Within HISS, rhombohedral LiK2BiF6 (R-3) is found to have a lowest optical phonon at the zone centre (negative if imaginary) of -25.09 cm⁻¹.
cubic TiTaWAl (F-43m) was studied in DFT (r2SCAN), where its Poisson's ratio (Hill average) equals 0.338, its longitudinal speed of sound in a polycrystal equals 5.032 km/s, its transverse speed of sound in a polycrystal equals 2.489 km/s and its elastic Debye temperature equals 327.5 K.
Within DFT (r2SCAN), B-type lutetium(III) oxide is found to have a volume of 12.8 Å³/atom. Experimentally, Lu2O3 (I213) has a volume of 14.02 Å³/atom (diffraction).
Within PET-OMat-S (machine-learned potential), Heusler ScCu2In is found to have a lowest optical phonon at the zone centre (negative if imaginary) of 114.0 cm⁻¹.
tetragonal K2AuH5 (I4mm) was studied in PET-OMAD-S (machine-learned potential), where its elastic constant C11 equals 22.45 GPa, its elastic constant C12 equals 8.45 GPa, its elastic constant C13 equals 9.12 GPa, its elastic constant C33 equals 23.39 GPa and its elastic constant C44 equals -15.33 GPa.
wurtzite gallium(III) nitride (+4.5% shear, axes [11-20] and [1-100]) was studied in DFT (r2SCAN), where its lowest optical phonon at the zone centre (negative if imaginary) equals 140.0 cm⁻¹, its mean lattice thermal conductivity at 300 K equals 218.2 W/(m K), its lattice thermal conductivity across the c axis at 300 K equals 222.6 W/(m K), its lattice thermal conductivity along the c axis at 300 K equals 209.4 W/(m K) and its mean lattice thermal conductivity at 300 K with a single isotope of each element equals 299.6 W/(m K). Experiment gives GaN (P63mc) a thermal conductivity of 2 W/(cm K) (single crystal, 1e+18 carriers per cm³, in the basal plane, 298 K, n-type, laser flash) and a thermal conductivity of 2 W/(cm K) (single crystal, 1e+18 carriers per cm³, along c, 298 K, n-type, laser flash). Experiment gives unstrained GaN (P63mc) a thermal conductivity of 210 W/(m K) (300 K).
orthorhombic SrCaMgPSb (Cmc2_1) was studied in DFT (r2SCAN), where its lowest optical phonon at the zone centre (negative if imaginary) equals 57.03 cm⁻¹, its mean lattice thermal conductivity at 300 K equals 2.999 W/(m K) and its mean lattice thermal conductivity at 300 K with a single isotope of each element equals 3.028 W/(m K).
orthorhombic HfNb2TaC4 (Pmmm) (using the TiNb2TaC4 cell parameters) was studied in DFT (r2SCAN), where its computed band gap equals 0.00 eV.
rhombohedral Mg2Pb3S3Se2 (R-3m) was studied in SOGGA, where its mean electron effective mass equals 0.26 m_e.
tetragonal LaLuZrGa2 (I-4m2) was studied in hybrid DFT (HSE06) (remark: without LO-TO splitting), where its highest zone-center phonon frequency equals 208 cm-1.
orthorhombic CaCu2C2 (Fddd) was studied in hybrid DFT (HSE06), where its volume equals 12.5 Å³/atom.
Within DFT (PBEsol), rhombohedral ZrNb3C3 (R3m) (at 1.5 GPa) (remark: without LO-TO splitting) is found to have a highest zone-center phonon frequency of 672 cm-1.